Computed values

Si3GeO8 (C2)
functional: rigid-ion Morse (force field)
atomic volume: 14.5 Å^3/atom

Sn4Se7S (R3m)
functional: PET-OMAD-S (machine-learned potential)
atomic volume: 25.6 Å^3/atom

SnGeBi2Sb2Te8 (C2/m)
functional: PET-MAD-S 1.6 (machine-learned potential)
atomic volume: 31.6 Å^3/atom

lithium bismuth bromide (LiBiBr4) (C2/m)
functional: PBE+D3(BJ)
atomic volume: 29.7 Å^3/atom

Hg3Cd3S3TeSe2 (P31m)
functional: r²SCAN
atomic volume: 28.3 Å^3/atom

NiAl (P213)
functional: PW91
atomic volume: 12.4 Å^3/atom
experiment: NiAl (Pm-3m): volume 11.96 Å³/atom (diffraction)

In4As2PSb (P-42m)
functional: PET-MAD-S 1.6 (machine-learned potential)
atomic volume: 29.2 Å^3/atom

tantalum niobium carbide (TaNbC2) (P4/mmm)
functional: PBE
atomic volume: 11.2 Å^3/atom

Zn5MgHg2S4Te4 (P1)
functional: PBEsol
atomic volume: 25.4 Å^3/atom

tantalum tungsten nitride (TaWN2) (P-6)
functional: PET-OMat-S (machine-learned potential)
atomic volume: 11.2 Å^3/atom

intermetallic AuCuFe2Bi2 (P-4m2)
functional: SevenNet-l3i5 (machine-learned potential)
atomic volume: 17.7 Å^3/atom

zirconium tantalum carbide (ZrTa2C3) (Immm)
functional: PBE
atomic volume: 11.7 Å^3/atom

AlBiScLaO6 (R3)
functional: MACE-MPA-0 (machine-learned potential)
atomic volume: 13.3 Å^3/atom

molybdenum tungsten sulfide (MoWS4) (C2/m)
functional: PBE+D3(BJ)
atomic volume: 17.3 Å^3/atom

delta-GaSe (P63mc)
functional: PBE+D3(BJ)
atomic volume: 24.6 Å^3/atom
experiment: volume 24.41 Å³/atom (diffraction)

NaLiTaNbO6 (R3)
functional: PBEsol
atomic volume: 12.0 Å^3/atom

Ge2Bi2SeTe4 (Cm)
functional: PET-OMat-S (machine-learned potential)
atomic volume: 33.5 Å^3/atom

titanium tin oxide (TiSn2O6) (C2)
functional: PBEsol
atomic volume: 12.8 Å^3/atom

2H-SiC (P63mc)
functional: PBE
atomic volume: 10.5 Å^3/atom
experiment: volume 10.34 Å³/atom (diffraction)

chalcopyrite InCuSe2 (I-42d)
functional: PET-MAD-S 1.6 (machine-learned potential)
atomic volume: 24.6 Å^3/atom
experiment: volume 24.24 Å³/atom (diffraction)

titanium niobium aluminum carbide (Ti3NbAl2C2) (P3m1)
functional: PBE
atomic volume: 14.1 Å^3/atom

gallium aluminum antimonide (Ga2Al3Sb5) (C2)
functional: PBEsol
atomic volume: 28.9 Å^3/atom

Ag4SO (P-43m)
functional: r2SCAN+D3(BJ)-ATM
atomic volume: 21.3 Å^3/atom

Co3NbTa2Ge2Si (Amm2)
functional: PBEsol
atomic volume: 13.5 Å^3/atom

In2AlGaS6 (R3)
functional: PBE
atomic volume: 20.3 Å^3/atom

tantalum vanadium titanium oxide (TaVTi2O8) (Immm)
functional: PET-OMat-S (machine-learned potential)
atomic volume: 11.1 Å^3/atom

Sn2Si3CGe4 (Cm)
functional: PET-MAD-S 1.6 (machine-learned potential)
atomic volume: 21.1 Å^3/atom

face-centered tetragonal In
functional: PET-OMat-S (machine-learned potential)
atomic volume: 27.5 Å^3/atom
experiment: volume 26.02 Å³/atom (diffraction)

intermetallic ZrTi3 (Imm2)
functional: PBE
atomic volume: 18.9 Å^3/atom

Sn3HgSeTe3 (Amm2)
functional: PBEsol
atomic volume: 29.8 Å^3/atom

cobalt platinum silicide (CoPtSi2) (P21)
functional: PBE
atomic volume: 12.9 Å^3/atom

Ru2P (Pnma)
functional: PET-OMAD-S (machine-learned potential)
atomic volume: 12.9 Å^3/atom
experiment: volume 13.09 Å³/atom (diffraction)